Computed values

At the GGA-PBEsol level, Au1 La4 Pt3 (Pmm2) shows an average DOS within approximately ±0.4 eV of the Fermi level of 0.755 states/eV per atom. According to GGA-PBEsol, Lu1 Pd1 Sn1 (P31m) has an average DOS within approximately ±0.4 eV of the Fermi level of 0.381 states/eV per atom. According to GGA-PBEsol, Au2 Mg1 Y1 (P4/mmm) has an average DOS within approximately ±0.4 eV of the Fermi level of 0.516 states/eV per atom. At the SOGGA level, neutral scandium on the zinc site (Sc_{Zn}) in Pd4 Sc5 Zn1 (P4/mmm) (40-atom cell) shows an average DOS within approximately ±0.4 eV of the Fermi level of 0.872 states/eV per atom. At the GGA-PBEsol level, V2GaC MAX phase shows an average DOS within approximately ±0.4 eV of the Fermi level of 0.560 states/eV per atom. According to HSE06 hybrid DFT, neutral iridium on the germanium site (Ir_{Ge}) (site 1 of 2) in Ge4 Ir4 La1 Sr1 (P4/mmm) (30-atom cell) has an average DOS within approximately ±0.4 eV of the Fermi level of 0.290 states/eV per atom. According to r2SCAN meta-GGA, Ru7CoAl8 (Cmmm) has an average DOS within approximately ±0.4 eV of the Fermi level of 0.696 states/eV per atom. At the GGA-PBEsol level, Co1 Pd7 (Fm-3m) shows an average DOS within approximately ±0.4 eV of the Fermi level of 1.456 states/eV per atom, a spin polarisation of the electronic states near the Fermi level of -40.28 % and a highest spin moment of any atom of 2.194 Bohr magnetons. According to r2SCAN meta-GGA, a tin dopant on a bismuth site (Sn_{Bi}) (site 2 of 2) in Bi2 Ir1 O6 (Pc) (25% Sn) has an average DOS within approximately ±0.4 eV of the Fermi level of 0.402 states/eV per atom. At the r2SCAN meta-GGA level, Sn substituting for Hf (site 1 of 2) in Hf2CSe (R3m) (1 in 14) shows an average DOS within approximately ±0.4 eV of the Fermi level of 0.206 states/eV per atom. According to r2SCAN meta-GGA, C1 O4 Ti8 (P-4m2) has an average DOS within approximately ±0.4 eV of the Fermi level of 0.629 states/eV per atom. According to GGA-PBEsol, Mo1 Ni1 Ti4 (P4/mmm) has an average DOS within approximately ±0.4 eV of the Fermi level of 1.346 states/eV per atom. At the r²SCAN+D3(BJ) level, Pt2 Ta1 (Pnma) shows an average DOS within approximately ±0.4 eV of the Fermi level of 0.515 states/eV per atom. At the GGA-PBEsol level, C1 Hf3 N2 Nb1 (Imm2) shows an average DOS within approximately ±0.4 eV of the Fermi level of 0.451 states/eV per atom. At the r²SCAN+SOC level, a scandium dopant on an yttrium site (Sc_{Y}) (8-fold site) in Ge3 O1 Y5 (P6_3/mcm) (1 in 20) shows an average DOS within approximately ±0.4 eV of the Fermi level of 0.389 states/eV per atom. At the GGA-PBEsol level, neutral gallium on the selenium site (Ga_{Se}) (next to 3 Mn) in Ga1 Mn3 Se8 V1 (R3m) (26-atom cell) (remark: doubtful) shows an average DOS within approximately ±0.4 eV of the Fermi level of 0.536 states/eV per atom, a spin polarisation of the electronic states near the Fermi level of -16.57 %, a net spin magnetisation per cell of 12.92 Bohr magnetons and a highest spin moment of any atom of 2.486 Bohr magnetons. At the HSE06 hybrid DFT level, a neutral vacant ruthenium site (Va_{Ru}) (site 4 of 4) in Al6 Ir1 Ni1 Ru4 (P4mm) (48-atom cell) shows an average DOS within approximately ±0.4 eV of the Fermi level of 0.350 states/eV per atom. According to SOGGA, Co5 Sb4 (I4/m) has an average DOS within approximately ±0.4 eV of the Fermi level of 1.024 states/eV per atom, a spin polarisation of the electronic states near the Fermi level of -27.11 % and a highest spin moment of any atom of 1.018 Bohr magnetons. According to r2SCAN meta-GGA, a neutral vacant silver site (Va_{Ag}) (8-fold site) in Ag3 Al1 Ca2 Ga4 (P-4m2) (30-atom cell) has an average DOS within approximately ±0.4 eV of the Fermi level of 0.432 states/eV per atom. At the HSE06 hybrid DFT level, Al1 Co2 Fe1 (Fm-3m) shows an average DOS within approximately ±0.4 eV of the Fermi level of 0.488 states/eV per atom, a spin polarisation of the electronic states near the Fermi level of -43.57 % and a highest spin moment of any atom of 3.171 Bohr magnetons. When CoFe0.5Al0.5 (Pm-3m) is measured, the ordered moment is 2.68 μB (film, 10 nm, for Fe, 300 K, XMCD sum rules). At the r2SCAN meta-GGA level, Bi substituting for Ge in SnPtGe (F-43m) (1 in 8) shows an average DOS within approximately ±0.4 eV of the Fermi level of 0.405 states/eV per atom. At the rev-vdW-DF2 level, A15 Cr3Rh shows an average DOS within approximately ±0.4 eV of the Fermi level of 1.469 states/eV per atom. At the GGA-PBEsol level, neutral nickel on the silicon site (Ni_{Si}) in Ni1 Si2 (I4/mmm) (under -0.75% of biaxial strain in the (001) plane, 24-atom cell) shows an average DOS within approximately ±0.4 eV of the Fermi level of 0.304 states/eV per atom. At the HSE06 hybrid DFT level, Ga2 Pt1 Zr2 (P4/mbm) shows an average DOS within approximately ±0.4 eV of the Fermi level of 0.270 states/eV per atom.